{"compound": "SnSSe", "space_group": "I212121", "system": "As substituting for Se, 10% As", "method": "PBE0-1/3", "theoretical widest band gap in the vicinity of the Fermi level [eV]": 3.214, "theoretical energy gap between occupied and unoccupied states [eV]": 3.214, "total magnetic moment per cell [μB]": 1, "largest single-site spin moment (m_max) [μB]": 0.425, "expt.": "SnSSe (alloy, P-3m1): band gap 1.59 eV (nanostructure, diffuse reflectance)"}
{"compound": "RbCl3", "space_group": "P-1", "method": "r²SCAN+D3(BJ)-ATM", "theoretical widest band gap in the vicinity of the Fermi level [eV]": 2.544, "theoretical energy gap between occupied and unoccupied states [eV]": 2.544}
{"compound": "RbAlC2O6", "space_group": "R-3", "system": "neutral rubidium vacancy defect (VRb), 40 atoms/cell", "method": "DFT-r2SCAN", "theoretical widest band gap in the vicinity of the Fermi level [eV]": 5.449, "theoretical energy gap between occupied and unoccupied states [eV]": 0.000}
{"compound": "Ga5Al3Se4S4", "space_group": "P3m1", "system": "neutral gallium-on-sulfur antisite defect (GaS) (site 2 of 4), 48 atoms/cell", "method": "r²SCAN+D3(BJ)", "theoretical widest band gap in the vicinity of the Fermi level [eV]": 0.239, "theoretical energy gap between occupied and unoccupied states [eV]": 0.000}
{"compound": "delafossite YCuO2", "space_group": "R-3m", "system": "bismuth dopant on a copper site (BiCu), site fraction 1/13", "method": "PBE0-1/3", "remark": "doubtful", "theoretical widest band gap in the vicinity of the Fermi level [eV]": 2.708, "expt.": "undoped YCuO2 (phase not stated): optical gap 3.5 eV"}
{"compound": "Ca2SnO4", "space_group": "Imma", "system": "Bi substituting for Sn, 1 in 4", "method": "DFT-HSE06", "remark": "doubtful: a hybrid seldom loses a moment, so this one has probably kept a false state from its start", "theoretical widest band gap in the vicinity of the Fermi level [eV]": 1.944, "theoretical energy gap between occupied and unoccupied states [eV]": 0.000, "total magnetic moment per cell [μB]": 0.000, "largest single-site spin moment (m_max) [μB]": 0.000, "expt.": "undoped Ca2SnO4 (Pbam): band gap 5.05 eV"}
{"compound": "Zn2NBr", "space_group": "Pna2_1", "method": "r²SCAN+D4", "theoretical widest band gap in the vicinity of the Fermi level [eV]": 2.554, "theoretical energy gap between occupied and unoccupied states [eV]": 2.554, "expt.": "band gap 3.28 eV"}
{"compound": "Sn2ZnO3", "space_group": "Pmn2_1", "method": "DFT-HSE06", "theoretical widest band gap in the vicinity of the Fermi level [eV]": 1.612, "theoretical energy gap between occupied and unoccupied states [eV]": 1.612}
{"compound": "K2YBiS4", "space_group": "P2/m", "system": "neutral potassium vacancy defect (VK) (site 1 of 2), 32 atoms/cell", "method": "DFT-HSE06", "theoretical widest band gap in the vicinity of the Fermi level [eV]": 2.727, "theoretical energy gap between occupied and unoccupied states [eV]": 0.000}
{"compound": "YbCrO3", "space_group": "Pnma", "system": "N substituting for O (5-fold site), 1 in 24", "method": "DFT-HSE06", "remark": "doubtful; 4f levels left out", "theoretical widest band gap in the vicinity of the Fermi level [eV]": 1.875}
{"compound": "CrCdO6I", "space_group": "P312", "system": "neutral chromium interstitial (Cr(i)), 27 atoms/cell", "method": "AM05", "remark": "not the ground state", "theoretical widest band gap in the vicinity of the Fermi level [eV]": 0.368, "theoretical energy gap between occupied and unoccupied states [eV]": 0.029}
{"compound": "HgZn2SSe2", "space_group": "P3m1", "system": "Li substituting for Hg, 1 in 4", "method": "r²SCAN50", "remark": "doubtful", "theoretical widest band gap in the vicinity of the Fermi level [eV]": 2.922, "total magnetic moment per cell [μB]": 0.000, "largest single-site spin moment (m_max) [μB]": 0.000}
{"compound": "Cd5HgSe3Te3", "space_group": "P3m1", "system": "neutral Te vacancy (site 2 of 3), 36-atom cell", "method": "DFT-HSE06", "theoretical widest band gap in the vicinity of the Fermi level [eV]": 1.053, "theoretical energy gap between occupied and unoccupied states [eV]": 1.053}
{"compound": "YAlGeO5", "space_group": "Pbam", "method": "TM", "theoretical widest band gap in the vicinity of the Fermi level [eV]": 4.226, "theoretical energy gap between occupied and unoccupied states [eV]": 4.226}
{"compound": "RbMgIrCl6", "space_group": "P312", "method": "B1WC", "theoretical widest band gap in the vicinity of the Fermi level [eV]": 3.696, "theoretical energy gap between occupied and unoccupied states [eV]": 3.696}
{"compound": "Ag2In2SeTe3", "space_group": "C2", "system": "bismuth dopant on a tellurium site (BiTe) (site 1 of 2), site fraction 1/12", "method": "r²SCANh", "remark": "doubtful", "theoretical widest band gap in the vicinity of the Fermi level [eV]": 0.674, "theoretical energy gap between occupied and unoccupied states [eV]": 0.674}
{"compound": "Ba5Bi2OSe", "space_group": "P4/mmm", "system": "Br substituting for Se, 1 in 4", "method": "DFT-r2SCAN", "theoretical widest band gap in the vicinity of the Fermi level [eV]": 0.770, "theoretical energy gap between occupied and unoccupied states [eV]": 0.000}
{"compound": "KCdCO3F", "space_group": "P-6c2", "system": "neutral fluorine vacancy defect (VF), 42 atoms/cell", "method": "DFT-PBEsol", "theoretical widest band gap in the vicinity of the Fermi level [eV]": 2.187, "theoretical energy gap between occupied and unoccupied states [eV]": 0.110, "expt.": "undoped KCdCO3F (P-6m2): optical gap 5.46 eV (powder, UV-vis diffuse reflectance)"}
{"compound": "BaCdP2O7", "space_group": "P-1", "system": "cesium dopant on a barium site (CsBa), site fraction 1/4", "method": "DFT-HSE06", "theoretical widest band gap in the vicinity of the Fermi level [eV]": 5.033, "theoretical energy gap between occupied and unoccupied states [eV]": 0.107, "total magnetic moment per cell [μB]": 1, "largest single-site spin moment (m_max) [μB]": 0.254}
{"compound": "In2Al5Sb7", "space_group": "I-4m2", "system": "cadmium dopant on an aluminum site (CdAl) (site 3 of 3), site fraction 1/10", "method": "DFT (LDA)", "theoretical widest band gap in the vicinity of the Fermi level [eV]": 0.531, "theoretical energy gap between occupied and unoccupied states [eV]": 0.000}
{"compound": "Hg2SiTe4", "space_group": "I-42m", "method": "AM05", "theoretical widest band gap in the vicinity of the Fermi level [eV]": 0.683, "theoretical energy gap between occupied and unoccupied states [eV]": 0.683}
{"compound": "triclinic La2W2O9", "system": "silver dopant on a tungsten site (AgW) (5-fold site), site fraction 1/4", "method": "DFT-PBEsol", "remark": "doubtful", "theoretical widest band gap in the vicinity of the Fermi level [eV]": 1.113}
{"compound": "ilmenite-type ZnGeO3", "system": "tellurium dopant on a zinc site (TeZn), site fraction 1/8", "method": "DFT (LDA)", "theoretical widest band gap in the vicinity of the Fermi level [eV]": 1.879, "theoretical energy gap between occupied and unoccupied states [eV]": 0.129}
{"compound": "HgZn2S3", "space_group": "R3", "system": "tellurium dopant on a sulfur site (TeS) (site 2 of 4), site fraction 1/24", "method": "DFT (LDA)", "theoretical widest band gap in the vicinity of the Fermi level [eV]": 0.704, "theoretical energy gap between occupied and unoccupied states [eV]": 0.704}
{"compound": "Ba2SrCaSe4", "space_group": "P2/m", "method": "r²SCANh", "theoretical widest band gap in the vicinity of the Fermi level [eV]": 2.894, "theoretical energy gap between occupied and unoccupied states [eV]": 2.894}
{"compound": "CrGaB2O6", "space_group": "R-3", "system": "nitrogen dopant on an oxygen site (NO), site fraction 1/24", "method": "DFT-HSE06", "remark": "doubtful", "theoretical widest band gap in the vicinity of the Fermi level [eV]": 3.065, "theoretical energy gap between occupied and unoccupied states [eV]": 3.065, "total magnetic moment per cell [μB]": 11, "largest single-site spin moment (m_max) [μB]": 2.888}
{"compound": "K2LiSb", "space_group": "Cmcm", "system": "neutral lithium interstitial (Li(i)), 32 atoms/cell", "method": "RS-DDH", "remark": "doubtful: the k-mesh, or the interpolation on it, may be too coarse", "theoretical widest band gap in the vicinity of the Fermi level [eV]": 0.901}
{"compound": "defect chalcopyrite CdAl2S4", "space_group": "I-4", "system": "Si substituting for Al (site 2 of 2), 1 in 10", "method": "DFT-PBEsol", "theoretical widest band gap in the vicinity of the Fermi level [eV]": 2.558, "theoretical energy gap between occupied and unoccupied states [eV]": 0.000, "expt.": "undoped CdAl2S4 (tetragonal, I-4): band gap 4.2 eV (approximate)"}
{"compound": "LaF3", "space_group": "P6_3/m", "method": "DFT-HSE06", "theoretical widest band gap in the vicinity of the Fermi level [eV]": 9.750, "theoretical energy gap between occupied and unoccupied states [eV]": 9.750, "expt.": "LaF3 (P-3c1): band gap 9.7 eV"}
{"compound": "GaSe", "space_group": "P-6m2", "method": "r²SCAN+SOC", "theoretical widest band gap in the vicinity of the Fermi level [eV]": 1.427, "theoretical energy gap between occupied and unoccupied states [eV]": 1.427, "expt.": "band gap 2.0 eV (300 K)"}
{"compound": "Al7P6As", "space_group": "R3m", "system": "neutral aluminum vacancy defect (VAl) (site 6 of 7), 56 atoms/cell", "method": "DFT-HSE06", "remark": "doubtful: the moment doesn't fit the electron count, so bands are partly filled on this k-mesh", "theoretical widest band gap in the vicinity of the Fermi level [eV]": 0.921, "theoretical energy gap between occupied and unoccupied states [eV]": 0.000, "total magnetic moment per cell [μB]": 1.5, "largest single-site spin moment (m_max) [μB]": 0.316}
{"compound": "HgZn3Se2Te2", "space_group": "P3m1", "system": "Bi substituting for Se (next to 4 Zn), 1 in 8", "method": "DFT-HSE06", "theoretical widest band gap in the vicinity of the Fermi level [eV]": 0.722, "theoretical energy gap between occupied and unoccupied states [eV]": 0.000}